DFT results

- AlAs<sub>2</sub>In<sub>3</sub>N<sub>2</sub> (Pmm2, #25): r2SCAN meta-GGA volume 19.7 Å³/atom
- C12H6Se6 (C2/c), at 4 GPa: PET-OMat-S+D3(BJ) (machine-learned potential) volume 12.1 Å³/atom [experimental value: C12H6Se6 (C2/c) at ambient pressure: volume = 16.01 Å³/atom (295 K, diffraction)]
- Se<sub>8</sub>Sn<sub>3</sub>Zr (P-3m1, #164): rev-vdW-DF2 volume 26.1 Å³/atom
- TaMoN (P4/nmm): r2SCAN meta-GGA volume 12.4 Å³/atom [experimental value: volume = 12.34 Å³/atom (diffraction)]
- AlAsIn<sub>3</sub>P<sub>3</sub> (Pmm2, #25): PET-MAD-S 1.6 (machine-learned potential) volume 25.0 Å³/atom
- Zn2InSb2 (Fmm2): DFT (PBEsol) volume 24.8 Å³/atom
- Br<sub>2</sub>CdO<sub>2</sub>Sn (P4mm, #99): rev-vdW-DF2 volume 19.6 Å³/atom
- Hf<sub>2</sub>S<sub>2</sub>Se<sub>4</sub>Ta (Cm, #8): rev-vdW-DF2 volume 22.8 Å³/atom
- HfMoO<sub>10</sub>W<sub>2</sub> (Cm, #8): MACE-MPA-0 (machine-learned potential) volume 14.6 Å³/atom
- BaIrK<sub>2</sub>O<sub>4</sub> (I-4m2, #119), ε<sub>biax</sub> = -1% in the (001) plane: r2SCAN meta-GGA volume 17.4 Å³/atom
- Cl3 H4 N1 Pb1 (R3): DFT-LDA volume 18.0 Å³/atom
- N<sub>2</sub>O<sub>8</sub>SnSr (C2/m, #12): SevenNet-l3i5 (machine-learned potential) volume 12.6 Å³/atom
- β-O<sub>5</sub>V<sub>2</sub>: r²SCAN+D3(BJ) volume 11.2 Å³/atom [experimental value: O5V2 (Pmmn): volume = 12.80 Å³/atom (292 K, diffraction)]
- Ca<sub>2</sub>MgO<sub>7</sub>Si<sub>2</sub> (P-42<sub>1</sub>m, #113): rigid-ion Morse (force field) volume 13.2 Å³/atom [experimental value: volume = 12.93 Å³/atom (diffraction)]
- Ga<sub>2</sub>PbPtSr (I4mm, #107), P = 10 GPa: r2SCAN meta-GGA volume 20.9 Å³/atom
- TaVSi (P4/nmm): r2SCAN meta-GGA volume 14.5 Å³/atom